Simulation summary

Within WC, the RhZr₂(101) surface (No. 140) (4.2 Å film) is found to have a density of states within about 0.2 eV of the Fermi energy of 1.223 states/eV per atom.
Within r²SCAN+D3(BJ), a 2D slab of WNbS₄ (No. 8) (2 layers) is found to have a mean NN distance of 2.417 Å, a distance between the outermost atomic planes of 9.185 Å and an average spacing between neighboring layers of 6.055 Å.
Within PBEsol, the NiPdGeSi(110) surface (No. 25) (7.0 Å film) is found to have a WF of 4.79 eV.
Within PBE, the EuCa(11-20) surface (No. 187) (5.8 Å film) is found to have a WF of 2.63 eV.
Within revPBE, the monoclinic ZrO₂(010) surface (No. 14) (7.9 Å film) is found to have a conduction band minimum below the vacuum level of 1.54 eV. Experimentally, ZrO2 (phase not stated) has an electron affinity of 2.07 eV.
Within PBE, the CoRh(10-10) surface (No. 194) (9.2 Å film) is found to have a surface energy σ of 1.92 J m⁻².
Within r²SCAN, the CaN₂(100) surface (No. 139) (5.3 Å film) is found to have a calculated band gap E_g of 0.00 eV.
The As_Ge defect (next to 4 Ge) in ordered Si₀.₅Ge₀.₅ (No. 166) (1 in 16) was studied in MS2 (remark: doubtful: it includes the strain energy of another functional's geometry), where its substitutional energy equals 0.55 eV.
A slab model of the (111) surface of InAg₃ (about 10 Å thick, with Li for the outermost Ag) was studied in PBE+D3(BJ), where its calculated band gap E_g equals 0.00 eV.
Within LDA, the CuO(101) surface (No. 131) (10.0 Å film) is found to have a WF of 5.72 eV. In experiments on CuO (C2/c), the work function is 5.34 eV (photoelectric threshold of semiconductor, surface possibly not fully clean).
Co2ZnGe (Fm-3m) was studied in PBE, where its calculated band gap E_g equals 0.00 eV.
Within PBEsol, the O_N defect (site 2 of 4) in MoTaN₂ (No. 156) (1 in 16) is found to have a substitutional energy of -0.44 eV.
The Mg_Zn defect in defect chalcopyrite In₂ZnSe₄ (under +0.75% of biaxial strain in the (001) plane, 1 in 5) was studied in HSE06@PBE, where its calculated width of the largest electronic gap close to E_F equals 1.857 eV and its calculated HOMO-LUMO gap equals 1.857 eV. When undoped In2ZnSe4 (defect chalcopyrite, I-4) is measured, the band gap is 1.82 eV (photoelectric).
Within RPBE, a 2D slab of Sn₄SSe₂Te (No. 6) (1 layer) (remark: doubtful) is found to have an E_vac − E_VBM of 4.24 eV.
Within AM05, the Pt_Pd defect in C15 Laves phase Pd₂Ba (1 in 16) (remark: doubtful: it includes the strain energy of another functional's geometry) is found to have a substitutional energy of -0.22 eV.
Within MACE-MPA-0 (machine-learned potential), Mg₂SiGeO₆ (No. 146) is found to have a compression modulus of 180 GPa.
Within r²SCAN+rVV10, CuSe (No. 59) is found to have a density of states within about 0.2 eV of the Fermi energy of 0.456 states/eV per atom and a mean Fermi speed of 5.266 10⁵ m/s.
Zn₂CdMgSeTe₃ (No. 6) was studied in PBE, where its calculated density equals 4.938 g/cc, its mean NN distance equals 2.642 Å, its a-axis lattice constant equals 6.288 Å, its b-axis lattice constant equals 4.407 Å, its c equals 8.851 Å and its conventional unit cell angle β equals 90.08 deg.
Within HSE06, the Sb_Te defect in GaIn₃TeSe₃ (No. 156) (1 in 4) (remark: doubtful) is found to have a net spin magnetic moment per cell of 0.500 μ_B and a maximum site-projected spin moment of 0.113 μ_B.
Within LDA, Ga₃Ru (No. 136) is found to have an a-axis lattice constant of 6.392 Å, a c of 6.616 Å, a calculated density of 7.625 g/cc, a mean NN distance of 2.418 Å and a min. internuclear distance of 2.407 Å. Experiment gives Ga3Ru (P42/mnm) a = 6.473, c = 6.706 Å (diffraction).
Within PBE+D3(BJ), InCuTe₂ (No. 115) is found to have a formation energy per atom of -0.05 eV atom⁻¹. Experiment gives InCuTe2 (I-42d) a formation enthalpy of -107.1 kJ/mol.
the ordered Ga₀.₅Al₁.₅O₃(11-20) surface (No. 148) (9.7 Å film) was studied in PBE0@PBE, where its E_vac − E_VBM equals 9.15 eV.
the Mo₂Nb(10-10) surface (No. 164) (3.9 Å film) was studied in PBEsol, where its surface energy σ equals 3.15 J m⁻².
the AlIn₂P₂As(11-20) surface (No. 156) (6.2 Å film) was studied in PBE, where its mean NN distance equals 2.477 Å, its vertical distance between the film's topmost and bottommost nuclei equals 4.953 Å and its min. internuclear distance equals 2.334 Å.